Simulation summary

- monoclinic NbSeSBr2 (C2/m), free-standing 2D crystal, 2-layer: PBE+D3(BJ) calculated min. direct gap 1.014 eV
- rhombohedral ordered Ga0.2Al0.8P (R3m): PBE+D3(BJ) calculated min. direct gap 2.067 eV
- (11-20)-oriented trigonal GaIn2PAs2 surface (P3m1), 4.2 Å thick: hybrid DFT (HSE06) calculated min. direct gap 2.496 eV
- hexagonal indium monotelluride (InTe) (P63/mmc): PBE+D3 calculated min. direct gap 0.372 eV [observed: InTe (P63/mmc): band gap 2.1 eV (film, 1 layer, scanning tunnelling spectroscopy)]
- tetragonal zirconium dioxide: DFT (PBE) calculated min. direct gap 4.159 eV [observed: ZrO2 (tetragonal, P42/nmc): smallest direct gap 5.87 eV (film, nanostructure, 5 nm layers in Al2O3 nanolaminate, Al2O3 absorption subtracted, optical transmission and reflection)]
- (010)-oriented monoclinic Al2GaAs2Sb surface (Cm), 4.2 Å thick: DFT (PBE) calculated min. direct gap 1.718 eV
- trigonal magnesium phosphide (Mg3P2) (P-3m1): DFT-LDA calculated min. direct gap 1.680 eV [observed: Mg3P2 (Ia-3): band gap 1.6 eV (approximate value)]
- tetragonal BZO (BaZrO3) (I4/mcm), (100) surface, 6.0 Å thick: PBE0@PBE calculated min. direct gap 5.675 eV [observed: bulk BaZrO3 (cubic perovskite, Pm-3m): smallest direct gap 4.86 eV (UV-visible transmittance)]
- 2H-tungsten telluride (P63/mmc), free-standing 2D crystal, 3-layer: DFT-LDA calculated min. direct gap 1.030 eV
- (001)-oriented tetragonal magnesium hydride surface, 15.0 Å thick: HSE06@PBE calculated min. direct gap 5.085 eV
- CSi2 (Imm2), (100) surface, 6.4 Å film: RPBE calculated min. direct gap 0.510 eV
- (100)-oriented tetragonal SnTiSr2O6 surface (I4/m), 11.2 Å thick: DFT (PBEsol) calculated min. direct gap 2.787 eV
- cadmium sulphide (CdS), film, in (11-20) orientation,, ~8 Å thick, outermost S replaced by Se: DFT (PBE) calculated min. direct gap 1.940 eV
- (010)-oriented monoclinic PbCaF4 surface (P21/m), 7.5 Å thick: DFT (PBEsol) calculated min. direct gap 4.796 eV
- tetragonal bismuth oxyselenide (Bi2O2Se) (I4/mmm), (100) surface, 7.7 Å thick: HSEsol calculated min. direct gap 2.263 eV
- (010)-oriented monoclinic GaInS3 surface (Cc), 13.3 Å thick: DFT (PBE) calculated min. direct gap 1.589 eV [observed: bulk GaInS3 (P61): band gap 2.73 eV (imaging spectroscopic ellipsometry)]
- W2SeTe3 (C2/m): HSE06@PBE calculated min. direct gap 1.460 eV
- (110)-oriented thortveitite-type cadmium pyrovanadate surface, 11.1 Å thick: TPSS calculated min. direct gap 2.775 eV
- orthorhombic AlAgLi2N2 (Pmn21): HSE06@PBE calculated min. direct gap 1.485 eV
- SnGeSe4 (P2/m), sheet, 1 layer: DFT-LDA calculated min. direct gap 0.330 eV
- aluminium tantalate (AlTaO4), film, in (001) orientation,, thickness ≈ 10 Å: HSEsol calculated min. direct gap 4.485 eV
- monoclinic Al2GaInS6 (Cm): DFT (PBEsol) calculated min. direct gap 1.504 eV
- (11-20)-oriented trigonal ordered Mg0.5Cd0.5S surface (P3m1), 4.1 Å thick: PBE+D3(BJ) calculated min. direct gap 2.917 eV
- (11-20)-oriented rhombohedral ordered KCl0.5Br0.5 surface (R-3m), 4.6 Å thick: DFT (PBE) calculated min. direct gap 4.217 eV
- hafnia (HfO2), film, in (001) orientation,, thickness ≈ 10 Å: HSE06@PBE calculated min. direct gap 5.469 eV
- tetragonal sodium lanthanum oxide (NaLaO2) (I41/amd), (110) surface, 6.8 Å thick: PBE+D3 calculated min. direct gap 1.960 eV
- rock-salt RbF (Fm-3m), (001) surface, 11.5 Å film: DFT (r2SCAN) calculated min. direct gap 5.717 eV [observed: bulk RbF (Fm-3m): optical gap 9.5 eV (lowest absorption peak)]
- monoclinic magnesium metasilicate (MgSiO3) (C2/m): PBE+D3(BJ) calculated min. direct gap 4.402 eV [observed: MgSiO3 (enstatite, Pbca): band gap 8.8 eV (300 K, normal-incidence specular reflectance)]
- (11-20)-oriented rhombohedral ordered Mg0.5Zn0.5O surface (R-3m), 4.5 Å thick: DFT (PBE) calculated min. direct gap 0.338 eV [observed: Mg0.5Zn0.5O (alloy, P63mc): band gap 4.5 eV (film)]
- monoclinic ordered GeS0.5Se0.5 (P21/m), free-standing 2D crystal, 3-layer: PW91 calculated min. direct gap 1.179 eV [observed: bulk GeS0.5Se0.5 (alloy, Pnma): smallest direct gap 1.38 eV (polarised absorption and photoreflectance)]
- (10-10)-oriented rhombohedral ordered Si0.5Ge0.5 surface (R-3m), 5.7 Å layer with hydrogen surface passivation: HSE06@PBE calculated min. direct gap 2.347 eV
- (11-20)-oriented rhombohedral ordered In0.5Ga0.5N surface (R3m), 5.1 Å thick: PW91 calculated min. direct gap 0.645 eV [observed: In0.5Ga0.5N (alloy, wurtzite, P63mc): band gap 1.75 eV (film, 295 K, optical absorption)]